| Crystal | Symmetry | Case | Theory | Remark | Result | measured |
|---|---|---|---|---|---|---|
| KIrO2 | P-3m1 | - | Hartree-Fock+SOC | - | elastic constant C33 255.3 GPa; elastic constant C44 26.54 GPa; Poisson's ratio (Hill average) 0.295; longitudinal speed of sound in a polycrystal 5.151 km/s; transverse speed of sound in a polycrystal 2.776 km/s; elastic Debye temperature 386.1 K | - |
| LuZrBi | P4/nmm | - | r2SCAN | without LO-TO splitting | highest zone-center phonon frequency 226 cm-1 | - |
| Rh2UGe2 | I4/mmm | +2.4% [100] uniaxial strain | LDA | - | net magnetic moment 0.00 μB/atom | - |
| In6P4SbAs | C222 | - | PET-OMAD-S (machine-learned potential) | - | shear modulus (Hill average) 26.12 GPa; Young's modulus (Hill average) 68.04 GPa; Poisson's ratio (Hill average) 0.303; Vickers hardness (empirical estimate) 3.944 GPa; longitudinal speed of sound in a polycrystal 4.242 km/s; transverse speed of sound in a polycrystal 2.257 km/s | - |
| ordered Cd0.375Hg0.625O | P1 | at p = 6 GPa | GW (G0W0@r2SCAN) | - | calculated smallest direct gap 1.446 eV | - |
| CoAg2Sn4 | C2/m | - | r2SCAN+rVV10 | - | volume 20.8 Å³/atom | - |
| AlZn2NS2 | Cmc2_1 | - | HSE06 | - | volume 16.3 Å³/atom | - |
| Ti2PSb | P63/mmc | -1% uniaxial strain along [11-20] | HSE12s | - | calculated band gap 0.00 eV | - |
| rhombohedral lanthanum aluminate | R-3c | (10-10) in-plane biaxial strain of +2% | PBEsol+D3(BJ) | - | calculated smallest direct gap 3.746 eV | unstrained LaAlO3 (R-3c): band gap 5.6 eV (single crystal, optical measurement) |
| Cd2Ga3AlIn2 | C2/m | - | r2SCAN | - | formation energy 0.12 eV/atom | - |
| V2Ti3C3N2 | I4/mmm | fixed Hf3V2C3N2 cell | r2SCAN+SOC | - | calculated band gap 0.00 eV | - |
| FeSr2AsO6 | I4/m | collinear AFM, moments changing sign from one (110) plane to the next | HSE06 | - | onset of strong absorption (10 per μm) 4.192 eV; reflectance at 589 nm 15.60 %; refractive index at 589 nm 2.305; extinction coefficient at 589 nm 0.000; refractive index at 193 nm 1.664; extinction coefficient at 193 nm 1.132 | - |
| HNiS2 | Pmn2_1 | - | LAK | - | reflectance at 589 nm 34.01 %; refractive index at 589 nm 3.172; extinction coefficient at 589 nm 1.349; refractive index at 193 nm 1.437; extinction coefficient at 193 nm 0.996 | - |
| Ni2Co7 | P-31m | - | PBEsol+SOC | - | density of states within about 0.2 eV of the Fermi level 1.074 states/eV per atom; largest spin moment on one atom 1.689 μB; largest orbital moment on one atom, in size 0.070 μB | - |
| Pb5SnO8 | P-1 | - | rev-vdW-DF2 | - | volume 18.2 Å³/atom | - |
| Cr2Te2BrI | Pmm2 | ferromagnetic order | HSE03 | - | net magnetic moment 1.02 μB/atom | - |